Computed values

Compound  Symmetry  System  Theory  Remark  Calculated direct band gap [eV]  measured
orthorhombic Al2 Ca1 Hf1 O6  Imm2, No. 44  at p = 3 GPa  PBEsol  -  4.086  -
HfZrTi2O8  Pm  +2% uniaxial strain along [001]  PBEsol  -  3.422  -
orthorhombic ordered GaP$_{0.25}$As$_{0.5}$Sb$_{0.25}$  Pmm2, No. 25  using the Al$_{4}$PAs$_{2}$Sb cell parameters  r²SCAN  -  0.396  -
orthorhombic bismuth antimonate  Cmmm, No. 65  +2.4% uniaxial deformation along [001], cell otherwise fixed  PBE  -  1.630  -
hexagonal Se1 Te1 W1  P$\bar{6}$m2, No. 187  under biaxial strain of +1% in the (0001) plane  HSE06@PBE  -  0.931  -
β-HGaO$_{2}$  -  -  B3LYP  -  5.567  HGaO2 (Pnma): band gap 4.9 eV (nanostructure, UV-vis absorption)
orthorhombic ordered Sn$_{0.5}$Ge$_{0.5}$Se$_{0.5}$Te$_{0.5}$  Pmm2, No. 25  under biaxial strain of +0.75% in the (001) plane  PBE  doubtful: the gap is so narrow that the bands may be crossed or inverted  0.107  -
Ba2SnTiO6  Amm2  +1.5% uniaxial strain along [001]  GW (G0W0 from PBE)  -  4.246  -
tetragonal ordered Ba$_{0.5}$Ca$_{0.5}$TiO$_{3}$  P4mm, No. 99  -  HSEsol  -  3.912  -
orthorhombic titanium orthosilicate  Pnc2, No. 30  -  LDA  -  2.613  -
LiSrGaP2  I-4m2  -  GW (G0W0 from PBE)  -  1.414  -
tetragonal Cd2 Hg1 S1 Se2  I$\bar{4}$m2, No. 119  -  PBE  doubtful: the gap is so narrow that the bands may be crossed or inverted  0.059  -
stannite Ag$_{2}$CdSnS$_{4}$  -  -  PBEsol  doubtful: the gap is so narrow that the bands may be crossed or inverted  0.126  -
orthorhombic bismuth orthoniobate  Cmmm, No. 65  at p = 8 GPa  HSE03  -  1.961  BiNbO4 (P-1): optical gap 3.36 eV (at an unstated temperature, by diffuse reflectance, on a polycrystal)
cubic K1 Na1 O1  F$\bar{4}$3m, No. 216  -  PBE  -  1.931  -
tetragonal Ca1 Hf2 O6 Pb1  P4/mmm, No. 123  -  PBEsol  doubtful  3.426  -